Within r2SCAN, MgIn2SnN4 (I-42m) is found to have a volume per atom of 14.8 A^3/atom.
Ti4GaAlN2 (P-6m2) was studied in PET-OMat-S (machine-learned potential), where its volume per atom equals 13.2 A^3/atom.
Zr4AsSe5 (C2/m, No. 12) ((001) biaxial strain, ε = -1.2%) was studied in MACE-MPA-0 (machine-learned potential), where its volume per atom equals 23.6 A^3/atom.
Fr3KBr4 (Cmmm, No. 65) (uniaxial [010] strain of -1.5%) was studied in PET-MAD-S 1.6 (machine-learned potential) (remark: doubtful: it relaxed to a cell whose proportions differ from the given one's by over 8%), where its volume per atom equals 47.2 A^3/atom.
Within rVV10, C2H12B2N2 (P21/c) is found to have a volume per atom of 7.2 A^3/atom. Experiment gives it a volume of 7.55 Å³/atom (100 K, diffraction).
Within HSE06, BaRhO3 (P6_3/mmc, No. 194) is found to have a volume per atom of 14.2 A^3/atom.
Mg2AsN3 (Cmce, No. 64) was studied in PBEsol, where its volume per atom equals 11.4 A^3/atom.
Within EAM (force field), W (Im-3m, No. 229) (uniaxial [111] strain of -0.75%) is found to have a volume per atom of 15.4 A^3/atom. In the lab, unstrained W (Im-3m) shows a volume of 15.85 Å³/atom (298 K, diffraction).
Ba2TiSnS6 (P4mm, No. 99) was studied in SevenNet-0 (machine-learned potential) (remark: doubtful: it relaxed to a cell whose proportions differ from the given one's by over 8%), where its volume per atom equals 26.9 A^3/atom.
Within r2SCAN, Na2Pd3O4 (Immm) is found to have a volume per atom of 12.2 A^3/atom.
HfSb (Fm-3m, No. 225) was studied in PBEsol, where its volume per atom equals 23.6 A^3/atom.
Within r2SCAN+D3(BJ), ordered Ti0.5Zr0.5SSe (P-3m1, No. 164) is found to have a volume per atom of 22.3 A^3/atom.
Mg2AgAlS4 (Ama2, No. 40) was studied in HSE06, where its volume per atom equals 22.1 A^3/atom.
Within r2SCAN, ordered Sn0.25Ge0.75S (Pmmm, No. 47) (at 1.5 GPa) is found to have a volume per atom of 20.4 A^3/atom.
C14H12O8S4 (P-1, No. 2) (at 4.5 GPa) was studied in r2SCAN+D4, where its volume per atom equals 9.0 A^3/atom. In experiments on C14H12O8S4 (P-1) at ambient pressure, the volume is 11.43 Å³/atom (100 K, diffraction).
orthorhombic NiGe was studied in PBEsol, where its volume per atom equals 13.1 A^3/atom. In experiments on it, the volume is 13.40 Å³/atom (diffraction).